{"formula": "Bi3Eu2Na3Sr", "sg": "Amm2, no. 38", "xc": "r2SCAN+rVV10", "calculated E_gap [eV]": 0.20}
{"formula": "C6H12N6O10Zn", "sg": "P-1, no. 2", "xc": "r2SCAN+rVV10", "calculated E_gap [eV]": 2.72}
{"formula": "Cs4Mn2PdF12", "sg": "I41/amd", "xc": "DFT-HSE06", "calculated E_gap [eV]": 3.57}
{"formula": "aluminum fluoride (AlF3)", "sg": "Cmmm, no. 65", "xc": "DFT-HSE06", "calculated E_gap [eV]": 10.05, "measured": "AlF3 (R-3c): band gap 11.0 eV (approximate value)"}
{"formula": "Cr2Rb2S6U", "sg": "C2/m, no. 12", "xc": "DFT-HSE06", "calculated E_gap [eV]": 1.87}
{"formula": "CuF4Pd", "sg": "Pc, no. 7", "xc": "DFT-HSE06", "calculated E_gap [eV]": 3.82}
{"formula": "Ba3Bi4Pd4", "sg": "Pmmm, no. 47", "xc": "r2SCAN+rVV10", "calculated E_gap [eV]": 0.00}
{"formula": "BiO5PPb", "sg": "P-1, no. 2", "xc": "DFT-HSE06", "calculated E_gap [eV]": 4.67}
{"formula": "LaEu3V4O16", "sg": "C222", "xc": "DFT-HSE06", "calculated E_gap [eV]": 3.34}
{"formula": "NASICON-type O24P6SnTi4", "xc": "DFT-HSE06", "calculated E_gap [eV]": 3.94}
{"formula": "Ba2IrN2Pt", "sg": "Pmmm, no. 47", "xc": "DFT-r2SCAN", "calculated E_gap [eV]": 0.00}
{"formula": "Co4Ge4In2Sr", "sg": "I-42m, no. 121", "xc": "DFT-HSE06", "calculated E_gap [eV]": 0.44}
{"formula": "Br2FGeRb", "sg": "P21/m, no. 11", "xc": "DFT-HSE06", "calculated E_gap [eV]": 4.41}
{"formula": "Ca2CuWO6", "sg": "P21/c", "xc": "r2SCAN+U", "calculated E_gap [eV]": 1.86}
{"formula": "Sr3Al2TiO8", "sg": "P-3m1", "xc": "DFT-HSE06", "calculated E_gap [eV]": 4.03}
{"formula": "CrF4Na", "sg": "P21/c, no. 14", "xc": "DFT-HSE06", "calculated E_gap [eV]": 5.32}
{"formula": "La3U2Tc4", "sg": "C2/m", "xc": "DFT-r2SCAN", "calculated E_gap [eV]": 0.00}
{"formula": "CH4N3Rb", "sg": "Pnma", "xc": "DFT-HSE06", "calculated E_gap [eV]": 5.41}
{"formula": "BiO6RuSr", "sg": "P-31c, no. 163", "xc": "DFT-r2SCAN", "calculated E_gap [eV]": 0.84}
{"formula": "O6Rb3ScY2", "sg": "C2/m, no. 12", "xc": "DFT-r2SCAN", "calculated E_gap [eV]": 4.02}
{"formula": "F6LiMoNa", "sg": "C2/c, no. 15", "xc": "DFT-HSE06", "calculated E_gap [eV]": 2.33}
{"formula": "Ga4S7Sn", "sg": "Pmn21, no. 31", "xc": "DFT-HSE06", "calculated E_gap [eV]": 3.60, "measured": "Ga4S7Sn (Pc): band gap 3.1 eV"}
{"formula": "RhSi2TcYb", "sg": "I-4m2, no. 119", "xc": "DFT-r2SCAN", "calculated E_gap [eV]": 0.00}
{"formula": "AgCl3CsTl", "sg": "P21/m, no. 11", "xc": "DFT-HSE06", "calculated E_gap [eV]": 4.09}